[hybrid DFT (HSE06)] Au2 Ca1 Ga3 [P6/mmm, #191]: DOS near EF (about ±0.2 eV) = 0.260 states/eV per atom
[DFT (PBEsol)] rutile hafnium oxide [P4₂/mnm, #136], (001) biaxial strain, ε = +2%: lowest zone-centre optic mode frequency (negative when imaginary) = 97.25 cm-1, mean κ_lat (T = 300 K) = 21.86 W/(m K), κL perpendicular to c at room temperature = 17.33 W/(m K), κph ∥ c at room temperature = 30.91 W/(m K), mean phonon thermal conductivity κph at room temperature, excluding phonon-isotope scattering = 21.98 W/(m K) [measured: unstrained HfO2 (monoclinic, P21/c): thermal conductivity 1.67 W/(m K) (311 K); unstrained HfO2 (phase not stated): thermal conductivity 1.14 W/(m K) (298 to 698 K), thermal conductivity 1.1 W/(m K) (298 K)]
[MACE-MPA-0 (machine-learned potential)] As1 Ba1 Ru1 [P4/nmm, #129]: V/N = 28.9 Å3/atom
[PBEsol+DMFT] Ni3 Sn1 [I4/mmm, #139]: largest lasting magnetic moment of any d shell in the paramagnetic regime = 0.134 μB, maximum short-time (τ = 0) d-shell moment = 0.981 μB, quasiparticle mass enhancement = 1.516
[mBJ] Na2PtS2 [Immm]: calculated bandgap = 1.65 eV
[DFT (PBEsol)] Al3 As1 Sb2 [P3m1, #156], external pressure of 2 GPa: lowest zone-centre optic mode frequency (negative when imaginary) = 41.48 cm-1, mean κ_lat (T = 300 K) = 25.13 W/(m K), κL perpendicular to c at room temperature = 26.61 W/(m K), κph ∥ c at room temperature = 22.18 W/(m K), mean phonon thermal conductivity κph at room temperature, excluding phonon-isotope scattering = 25.48 W/(m K)
[HSE03] Ba3 Bi2 Ca3 H3 Sb1 [R32, #155], external pressure of 2 GPa: lowest zone-centre optic mode frequency (negative when imaginary) = 42.48 cm-1
[r2SCAN+D3(BJ)-ATM] Al1 In1 S4 Zn1 [I4̄, #82], +3% equibiaxial strain in (100), other strain components zero: calculated min. direct gap = 2.470 eV
[SevenNet-l3i5 (machine-learned potential)] Ga1 N5 Sc4 [I4/m, #87]: lowest zone-centre optic mode frequency (negative when imaginary) = 63.26 cm-1
[DFT-LDA] alpha-germanium nitride, +3.6% equibiaxial strain in (112̄0), other strain components zero: total energy per atom referenced to zero strain = 40.19 meV/atom, mean in-plane stress σ∥ (positive = tensile) = 13.95 GPa
[hybrid DFT (HSE06)] Pt3 Rh1 Zn4 [P4/mmm, #123]: calculated bandgap = 0.00 eV
[SCC-DFTB (tight binding)] hcp Ag [P63/mmc]: V/N = 19.3 Å3/atom [measured: volume 17.81 Å³/atom (diffraction)]